Formula; Space group; Case; Method; Remark; Result; measured
copper oxide Cu₄O₃; I4₁/amd, No. 141; -; GGA-PBEsol; -; "max. atomic moment 0.38 μB; saturation magnetic polarisation J_s 0.00 T; unsigned degree of spin polarisation at E_F 0.00 %; ferromagnetic stabilization energy relative to the lowest competing magnetic order -7 meV per magnetic atom"; ordered moment = 0.46 μB (single crystal, for Cu, single-crystal neutron diffraction)
Li2O; Pnma; -; r²SCAN; -; "D_calc 2.19 g/cc; decomposition energy ΔE_d (compound minus competing phases) 89 meV atom⁻¹; atomization energy per atom 3.89 eV atom⁻¹"; "Li2O (CaF2 type, Fm-3m): density = 2.013 g/cm³; Li2O (Fm-3m): cohesive energy = 4.16 eV per atom"
strontium gadolinium molybdenum oxide Sr₂GdMoO₆; P2₁/c, No. 14; -; HSE; -; "computed minimum direct energy gap 1.34 eV; D_calc 6.18 g/cc; decomposition energy ΔE_d (compound minus competing phases) 17 meV atom⁻¹"; -
rubidium tin telluride Rb₂SnTe₅; I4/mcm, No. 140; -; G0W0 with the Wannier-Mott model (from r²SCAN); with the binding by the Wannier-Mott model; "computed E_g^opt (G0W0+BSE) 1.18 eV; G0W0-BSE energy of the first direct exciton 1.18 eV"; -
barium selenide BaSe₃; P4̄2₁m, No. 113; -; HSE; -; computed minimum direct energy gap 1.99 eV; smallest direct gap = 1.7 eV (powder, optical absorption edge)
C₃H₈S₂; P2₁/c, No. 14; -; r²SCAN+D4; -; formation energy -0.13 eV atom⁻¹; -
U2N3; P-3m1; -; r²SCAN; with spin-orbit coupling; decomposition energy ΔE_d (compound minus competing phases) 32 meV atom⁻¹; -
(101) intermetallic Hf₂Co surface; I4/mcm, No. 140; -; r²SCAN; -; surface energy γ 2.08 J m⁻²; -
Cu4S3Br; Pmn21; -; r²SCAN; -; net magnetic moment μ 0.00 μ_B/atom; -
titanium manganese silicide Ti₂Mn₃Si; P6₃/mmc, No. 194; -; r²SCAN; -; "G-modulus 105 GPa; Young modulus 237 GPa"; -
barium platinum silicide BaPt₃Si; P4mm, No. 99; (110) surface plane; r²SCAN; -; surface energy γ 1.01 J m⁻²; -
(221̄) Rb₂TeSe₄ surface; C2/m, No. 12; -; r²SCAN+rVV10; -; surface energy γ 0.32 J m⁻²; -